Calculated properties

HSE06 hybrid DFT gives Bi2Te3 (bismuth(III) telluride) in R-3c a calculated bandgap energy of 0.8 eV. When Bi2Te3 (R-3m) is measured, the band gap is 0.15 eV (300 K).
HSE06 hybrid DFT predicts that Ca2LaMoO6 in P21/c has a calculated bandgap energy of 1.3 eV.
HSE06 hybrid DFT gives K3Y2USe6 in C2/m a calculated bandgap energy of 1.2 eV.
HSE06 hybrid DFT gives ReHCl6 in P-1 a calculated bandgap energy of 1.3 eV.
HSE06 hybrid DFT gives AgBi2F8 in C2/m a calculated bandgap energy of 2.1 eV.
HSE06 hybrid DFT gives Sr2Pb2CuFeO6 in Pmc21 a calculated bandgap energy of 2.1 eV.
r2SCAN meta-GGA gives TiMoGaC in P-3m1 a calculated bandgap energy of 0.0 eV.
r2SCAN+rVV10 gives Ba2N2Te in C2/m a calculated bandgap energy of 0.5 eV.
HSE06 hybrid DFT predicts that NbS2I2 in P-1 has a calculated bandgap energy of 2.2 eV.
r2SCAN meta-GGA gives BaPd2Zn9 in I41/amd a calculated bandgap energy of 0.0 eV.
HSE06 hybrid DFT predicts that hardystonite (Ca2ZnSi2O7) has a calculated bandgap energy of 5.9 eV.
HSE06 hybrid DFT gives Mn2V2O7 (manganese pyrovanadate) in P21/c a calculated bandgap energy of 2.7 eV. As measured, Mn2V2O7 (beta, monoclinic thortveitite-like, C2/m) has a band gap of 1.75 eV (powder, UV-vis diffuse reflectance).
r2SCAN meta-GGA predicts that FeCo2RhN in P4/mmm has a calculated bandgap energy of 0.0 eV.
HSE06 hybrid DFT gives LiTl2AlF6 in Fm-3m a calculated bandgap energy of 5.5 eV.
r2SCAN+rVV10 gives C17H11LaO11 in P-1 a calculated bandgap energy of 3.2 eV.
r2SCAN+U gives Na2MnCrF7 in P3121 a calculated bandgap energy of 3.1 eV.
HSE06 hybrid DFT predicts that Cs2MoS4 (cesium tetrathiomolybdate) in Pnma has a calculated bandgap energy of 2.5 eV.
r2SCAN meta-GGA predicts that Nb2S2ICl in Imm2 has a calculated bandgap energy of 0.3 eV.
HSE06 hybrid DFT gives La3MnInS7 in P63 a calculated bandgap energy of 3.1 eV.
HSE06 hybrid DFT gives CsGdCrS3 in Cmcm a calculated bandgap energy of 2.2 eV.
HSE06 hybrid DFT gives K2Sc2PuS6 in C2/m a calculated bandgap energy of 1.9 eV.
HSE06 hybrid DFT gives Y2MgPtO6 in P21/c a calculated bandgap energy of 4.0 eV.
r2SCAN+U predicts that Mn2Si2O7 in Cmcm has a calculated bandgap energy of 1.6 eV.
r2SCAN meta-GGA predicts that LaMnAgSi2 in I-4m2 has a calculated bandgap energy of 0.0 eV.